Simulation summary

Q: What does DFT (r2SCAN) give for HgCd$_5$O$_6$ (C2/m, monoclinic)?
A: The calculated band gap with spin-orbit coupling is 0.00 eV.

Task: estimate the r2SCAN+rVV10 result for SnTe (Pm-3m).
Answer: calculated band gap with spin-orbit coupling 0.00 eV
In experiments on SnTe (rock salt, Fm-3m), the band gap is 0.18 eV.